First-principles data

Compound  Symmetry  Case  Functional  Result  observed
PbCsBr3  Amm2  -  DFT-LDA  density 5.178 g/cm³; mean distance to the nearest neighbour 3.055 Å; lattice constant a 5.910 Å; lattice constant b 11.22 Å; lattice constant c 11.22 Å; shortest distance from Pb to another atom 2.919 Å  PbCsBr3 (orthorhombic, Pnma): density = 4.86 g/cm³
MoCo2Ni  Pmm2  -  DFT (PBE)  density 9.479 g/cm³; mean distance to the nearest neighbour 2.463 Å; lattice constant a 2.586 Å; lattice constant b 3.618 Å; lattice constant c 5.102 Å; mean distance from the Mo site to its 12 nearest neighbours 2.588 Å  -
L12 AuPd3  Pm-3m  -  DFT (PBE)  density 13.46 g/cm³; mean distance to the nearest neighbour 2.824 Å; lattice constant a 3.993 Å; mean distance from the Au site to its 12 nearest neighbours 2.824 Å  -
Hg3B2Ge3C2  P-6m2  -  DFT (PBEsol)  density 8.857 g/cm³; mean distance to the nearest neighbour 2.189 Å; lattice constant a 3.550 Å  -
ScAlN2  C2/m  -  DFT (PBE)  density 3.536 g/cm³; mean distance to the nearest neighbour 1.979 Å; lattice constant a 10.61 Å; lattice constant b 3.487 Å; lattice constant c 6.206 Å; β of the conventional cell 125.1 °  -
Ru2GeSi  P2_1  -  DFT (PBEsol)  density 9.317 g/cm³; mean distance to the nearest neighbour 2.410 Å; lattice constant a 4.754 Å; lattice constant b 4.762 Å; lattice constant c 4.769 Å; β of the conventional cell 90.95 °  -
W3NbS4Se4  P3m1  -  PBE+D3(BJ)  density 8.004 g/cm³; mean distance to the nearest neighbour 2.474 Å; lattice constant a 3.252 Å; lattice constant c 24.67 Å; mean distance from the W site to its 6 nearest neighbours 2.494 Å  -
AlTiBi2O6  P4/mmm  -  DFT (PBE)  density 8.300 g/cm³; mean distance to the nearest neighbour 2.074 Å; lattice constant a 3.894 Å; lattice constant c 7.770 Å; mean distance from the Bi site to its 12 nearest neighbours 2.752 Å  -
NbAgO3  Fd-3m  -  r2SCAN meta-GGA  density 5.849 g/cm³; mean distance to the nearest neighbour 2.107 Å; lattice constant a 10.42 Å; mean distance from the Nb site to its 6 nearest neighbours 1.974 Å  NbAgO3 (perovskite type): density = 6.782 g/cm³ (X-ray cell volume)
GeSn7  P-43m  ε_[110] = -1.6%, uniaxial  r2SCAN meta-GGA  density 5.616 g/cm³; mean distance to the nearest neighbour 2.740 Å; shortest distance from Ge to its first shell of neighbours 2.690 Å; longest distance from Ge to its first shell of neighbours 2.702 Å; mean transverse strain 0.389 %  -
NiSi  P6_3/mmc  -  DFT (PBEsol)  density 4.819 g/cm³; mean distance to the nearest neighbour 2.231 Å; lattice constant a 3.934 Å; lattice constant c 4.461 Å; shortest distance from Ni to another atom 2.231 Å  NiSi (Pnma): density = 5.99 g/cm³
SnCaRb2Br6  P4/mmm  -  DFT (PBE)  density 3.428 g/cm³; mean distance to the nearest neighbour 3.122 Å; lattice constant a 5.801 Å; lattice constant c 11.65 Å; mean distance from the Ca site to its 6 nearest neighbours 2.887 Å  -
GeSiO4  C2221  -  DFT (PBE)  density 2.979 g/cm³; mean distance to the nearest neighbour 1.655 Å; lattice constant a 7.181 Å; lattice constant b 7.190 Å; lattice constant c 7.114 Å; mean distance from the Ge site to its 4 nearest neighbours 1.754 Å  -
vacancy-ordered double perovskite Cs2SnCl6  Fm-3m  -  DFT (PBE)  density 3.206 g/cm³; mean distance to the nearest neighbour 2.772 Å; lattice constant a 10.73 Å; mean distance from the Cl site to its first shell of neighbours 2.478 Å  a = 10.355 Å (powder, diffraction)
Ni5Co5ZrCa  Cmm2  -  DFT-LDA  density 8.103 g/cm³; mean distance to the nearest neighbour 2.383 Å; lattice constant a 4.731 Å; lattice constant b 8.124 Å; lattice constant c 7.671 Å; mean distance from the Zr site to its 18 nearest neighbours 2.924 Å  -
ScAu2P2As  P-6m2  -  PBE+D3(BJ)  density 7.392 g/cm³; mean distance to the nearest neighbour 2.406 Å; lattice constant a 4.356 Å; lattice constant c 7.872 Å; mean distance from the Au site to its 4 nearest neighbours 2.542 Å  -
CuAu-ordered AlGaN2  P-4m2  -  DFT (PBE)  density 4.618 g/cm³; mean distance to the nearest neighbour 1.924 Å; lattice constant a 3.169 Å; lattice constant c 4.465 Å; shortest distance from Ga to another atom 1.969 Å  -
Ti3Nb3C4Si2  P3m1  -  DFT (PBEsol)  density 5.949 g/cm³; mean distance to the nearest neighbour 2.229 Å; lattice constant a 3.094 Å; lattice constant c 17.73 Å; mean distance from the Nb site to its first shell of neighbours 2.190 Å  -
SiZr2TiO8  I-4  -  DFT (PBEsol)  density 5.226 g/cm³; mean distance to the nearest neighbour 1.819 Å; lattice constant a 4.854 Å; lattice constant c 10.42 Å; mean distance from the Si site to its 4 nearest neighbours 1.665 Å  -
Ga3PAs2  Imm2  -  DFT (PBEsol)  density 4.960 g/cm³; mean distance to the nearest neighbour 2.389 Å; lattice constant a 3.952 Å; lattice constant b 11.85 Å; lattice constant c 5.579 Å; mean distance from the Ga site to its 4 nearest neighbours 2.418 Å  -
CuIr  Cmmm  -  DFT (PBEsol)  density 16.07 g/cm³; mean distance to the nearest neighbour 2.564 Å; lattice constant a 2.666 Å; lattice constant b 4.528 Å; lattice constant c 4.381 Å; mean distance from the Ir site to its 14 nearest neighbours 2.764 Å  -
BiFeO3  R3m  -  DFT (PBEsol)  density 8.889 g/cm³; mean distance to the nearest neighbour 1.988 Å; lattice constant a 5.426 Å; lattice constant c 6.874 Å; shortest distance from Bi to another atom 2.274 Å  BiFeO3 (R3c): density = 8.31 g/cm³ (polycrystal, pycnometer)
CdZn3S4  Pm  -  DFT (PBEsol)  density 4.426 g/cm³; mean distance to the nearest neighbour 2.339 Å; lattice constant a 6.340 Å; lattice constant b 3.850 Å; lattice constant c 6.715 Å; β of the conventional cell 90.10 °  -
Lu2Si2O7  Fd-3m  +1% uniaxial strain along [110]  r2SCAN meta-GGA  density 7.917 g/cm³; mean distance to the nearest neighbour 1.882 Å; shortest distance from Si to its first shell of neighbours 1.809 Å; longest distance from Si to its first shell of neighbours 1.832 Å; mean transverse strain -0.245 %  unstrained Lu2Si2O7 (thortveitite type, monoclinic, C2/m): density = 6.23 g/cm³
Al2NiTi3Hf3  Amm2  -  DFT (PBEsol)  density 8.345 g/cm³; mean distance to the nearest neighbour 2.657 Å; lattice constant a 3.169 Å; lattice constant b 13.13 Å; lattice constant c 7.570 Å; mean distance from the Ni site to its 11 nearest neighbours 2.770 Å  -
BAs  P-6m2  -  rev-vdW-DF2  density 3.888 g/cm³; mean distance to the nearest neighbour 1.956 Å; lattice constant a 3.388 Å; lattice constant c 7.366 Å; mean distance from the As site to its 3 nearest neighbours 1.956 Å  BAs (F-43m): density = 5.22 g/cm³
BiTaP2O10  Pm  -  DFT (PBE)  density 5.265 g/cm³; mean distance to the nearest neighbour 1.721 Å; lattice constant a 4.299 Å; lattice constant b 3.733 Å; lattice constant c 12.03 Å; β of the conventional cell 90.19 °  -
FeS  P4/nmm  -  rev-vdW-DF2  density 4.603 g/cm³; mean distance to the nearest neighbour 2.165 Å; lattice constant a 3.571 Å; shortest distance from Fe to another atom 2.165 Å  density = 4.3 g/cm³ (mackinawite, natural mineral, minor Ni, calculated from X-ray cell), a = 3.684 Å (mackinawite)
GeC  P-6m2  -  rev-vdW-DF2  density 4.444 g/cm³; mean distance to the nearest neighbour 1.867 Å; lattice constant a 3.234 Å; lattice constant c 6.983 Å; mean distance from the Ge site to its 3 nearest neighbours 1.867 Å  -
InB3N3As  P3m1  -  DFT (PBEsol)  density 4.566 g/cm³; mean distance to the nearest neighbour 1.660 Å; lattice constant a 2.707 Å; lattice constant c 15.14 Å; mean distance from the B site to its first shell of neighbours 1.675 Å  -
Al2GaScO6  R32  R32 ordering, 75% unlike pairs  DFT (PBEsol)  density 4.577 g/cm³; mean distance to the nearest neighbour 1.916 Å; lattice constant a 4.984 Å; lattice constant c 26.78 Å  -
TaGaO4  Cmc2_1  at a pressure of 5 GPa  DFT (PBEsol)  density 7.265 g/cm³; mean distance to the nearest neighbour 1.889 Å; mean distance from the Ga site to its 7 nearest neighbours 2.238 Å  -